Calculated properties

Crystal  Space group  Case  Theory  Remark  Result  measured
MgAl2O4  I4/mmm, No. 139  -  MACE-MPA-0 (machine-learned potential)  -  E_form -2.1 eV atom⁻¹  MgAl2O4 (spinel, Fd-3m): formation enthalpy = -2299.9 kJ/mol
VSnSe2S2  P3m1, No. 156  uniaxial [1-100] strain of -3%  PBE+D3(BJ)  -  mean strain normal to the load axis 0.998 %  -
ordered Zr0.5Ti0.5Se2  P2/m, No. 10  -  PBE+D3(BJ)  -  atomic volume 22 Å³ per atom  volume = 23.13 Å³/atom (diffraction)
Bi3Sb5  Cm, No. 8  ordering with Cm symmetry, 58% of pairs unlike  PBE+D3(BJ)  -  atomic volume 32 Å³ per atom  -
fcc Er  -  -  DFT-PBEsol  -  N(E) within ~0.2 eV of EF 8.759 states/eV per atom; degree of spin polarisation around EF -87.06 %; maximum site-projected spin moment 2.337 μB  Er (phase not stated): ordered moment = 9 μB (for Er, 4.2 K, neutron diffraction)
stannite-type Cu2FeGeS4  -  uniaxial [001] strain of +1.6%  SevenNet-0 (machine-learned potential)  not the ground state  atomic volume 19 Å³ per atom  unstrained Cu2FeGeS4 (I-42m): volume = 18.63 Å³/atom (diffraction)
InS  I4/mcm, No. 140  uniaxial [110] strain of -2.25%  revPBE+D3  -  atomic volume 26 Å³ per atom  unstrained InS (Pnnm): volume = 23.29 Å³/atom (diffraction)
Pd2InBi  Pmn21, No. 31  -  MS2  -  N(E) within ~0.2 eV of EF 0.429 states/eV per atom  -
Sr2MnGe2O8  P4bm  -  PBE+U  -  maximum site-projected spin moment 2.890 μB  -
LuPb2TaO6  R3  -  DFT-PBEsol  -  E_form -2.3 eV atom⁻¹  -
Zn6S3SeTe2  P3m1, No. 156  ε_biax = -1.6% in the (0001) plane  DFT-PBE  -  harmonic mean of the directional hole effective masses 0.285 m₀  -
CaLa2ZrO6  P21/c, No. 14  -  SevenNet-0+D3(BJ) (machine-learned potential)  -  atomic volume 15 Å³ per atom  -
cubic perovskite PbTiO3  -  starting from the Pm-3m structure  DFT (LDA)  -  E_form -2.6 eV atom⁻¹  PbTiO3 (tetragonal, P4mm): formation enthalpy = -1145.2 kJ/mol (298 K)
Lu4PdGe8  Pmm2, No. 25  at a pressure of 5 GPa  DFT-PBEsol  -  lattice parameter along the a axis 3.838 angstrom; lattice parameter b 3.906 angstrom; lattice constant c 15.70 angstrom; ρ_calc 9.790 g/cm^3; mean NN distance 2.634 angstrom  -
ordered Sn0.125Si0.875C  R3m, No. 160  ε_biax = +3% in the (0001) plane  DFT-PBE  -  harmonic mean of the directional hole effective masses 0.640 m₀; strain energy 30.07 meV/atom; average in-plane normal stress (+ tensile, − compressive) 13.60 GPa  -
TaTeSe  -  sheet  DFT (LDA)  -  N(E) within ~0.2 eV of EF 0.946 states/eV per atom  -
HfZrS3O  Immm  Imm2 order with 57% unlike pairs  PW91  doubtful  me* 0.32 m₀  -
TaWAl  P-6m2, No. 187  -  DFT (r2SCAN)  -  electronic DOS g(EF) 0.536 states/eV per atom; average vF 5.026 10⁵ m/s  -
NaLiAg2In4S8  C2, No. 5  ε_biax = +3% in the (001) plane  CHGNet 0.3.0+D3(BJ) (machine-learned potential)  -  strain energy 1.779 meV/atom; average in-plane normal stress (+ tensile, − compressive) 0.431 GPa  -
Sc3BN4  Pm, No. 6  -  optB86b-vdW  -  harmonic mean of the directional hole effective masses 0.944 m₀  -
B2 LaZn  -  -  WC  -  N(E) within ~0.2 eV of EF 1.069 states/eV per atom; average vF 4.042 10⁵ m/s; direction-averaged Drude plasma frequency 4.716 eV; direction-averaged ρλ 11.56 10⁻¹⁶ Ω m²  -
Ba3PbTa2O9  P-3m1, No. 164  -  MACE-MPA-0 (machine-learned potential)  -  C44 42.43 GPa  -
WReS4  P-6m2, No. 187  -  DFT (LDA)  -  E_form -0.7 eV atom⁻¹  -
rock salt LuBi  Fm-3m, No. 225  uniaxial [111] strain of +1.6%  WC  -  wavenumber of the lowest-lying optical phonon at the Brillouin zone centre (negative if imaginary) 118.5 1/cm  -
Pb6S5Se  P-3m1, No. 164  biaxially strained by +4.5% in the (0001) plane, cell otherwise fixed  revPBE  -  harmonic mean of the directional hole effective masses 0.200 m₀  -
Zr6NbN7  R-3m  -0.5% biaxial strain in the (0001) plane  DFT-PBEsol  -  out-of-plane strain normal to (0001) 0.457 %  -
MgCdHgS3  P3m1, No. 156  -  hybrid DFT (HSE06)  -  calculated lowest direct band-gap energy E_dir 1.776 eV  -
SnSSe  P-3m1, No. 164  -  r²SCAN+D3(BJ)  doubtful  atomic volume 25 Å³ per atom  -
AlB2-type CaGa2  -  -  AM05  -  N(E) within ~0.2 eV of EF 0.476 states/eV per atom; average vF 5.655 10⁵ m/s  -
SnZnO2  Pm, No. 6  at a pressure of 16 GPa  PET-OMat-S+D3(BJ) (machine-learned potential)  -  atomic volume 12 Å³ per atom  -
Mg3AsBi  Cmme, No. 67  -  DFT-PBE  -  N(E) within ~0.2 eV of EF 0.268 states/eV per atom  -
L11 NiCu  R-3m, No. 166  ε_biax = -2.4% in the (0001) plane  MACE-MPA-0 (machine-learned potential)  -  strain energy 16.67 meV/atom; average in-plane normal stress (+ tensile, − compressive) -10.46 GPa  -